Crystal & Symmetry & Case & Theory & Remark & Highest-frequency Γ mode without LO–TO splitting [1/cm] & experimental value \\
\hline
SnZnAgCuS$_4$ & #82 & - & PET-OMAD-S (machine-learned potential) & without LO-TO splitting & 326 & - \\
α-KrF2 & I4/mmm & at 2 GPa & HSE06+D3 & without LO-TO splitting & 528 & - \\
calcium thorium sulfide Ca$_2$ThS$_4$ & #65 & -4.5% uniaxial strain along [001] & r2SCAN+D3(BJ)-ATM & without LO-TO splitting & 294 & - \\
intermetallic YScAl$_4$ & #216 & - & DFT-r2SCAN & without LO-TO splitting & 429 & - \\
Cu$_2$SiS$_2$Te & #44 & at 12 GPa & DFT-PBEsol & without LO-TO splitting & 583 & - \\
ZnAu$_2$SiO$_4$ & #82 & on the lattice of Ag2ZnSiO4 & SevenNet-l3i5 (machine-learned potential) & without LO-TO splitting & 854 & - \\
ZrVMo & P3m1 & - & DFT-r2SCAN & without LO-TO splitting & 231 & - \\
sodium scandium lead oxide NaScPb$_2$O$_6$ & #146 & -0.5% biaxial strain in the (10-10) plane & DFT-PBEsol & without LO-TO splitting & 569 & - \\
ordered Mg$_{0.25}$Cd$_{0.75}$S & #160 & -4.5% biaxial strain in the (10-10) plane & DFT-HSE06 & without LO-TO splitting & 387 & - \\
Nb$_4$Si$_3$GeSe$_4$ & #121 & - & r2SCAN+D3(BJ) & without LO-TO splitting & 486 & - \\
zirconium zinc germanide ZrZnGe$_2$ & #129 & - & SevenNet-l3i5 (machine-learned potential) & without LO-TO splitting & 231 & - \\
ceria (cerium dioxide) & #225 & - & DFT-HSE06 & without LO-TO splitting & 452 & highest zone-centre phonon = 464 cm⁻¹ (cubic fluorite, ceramic, 300 K, Raman scattering) \\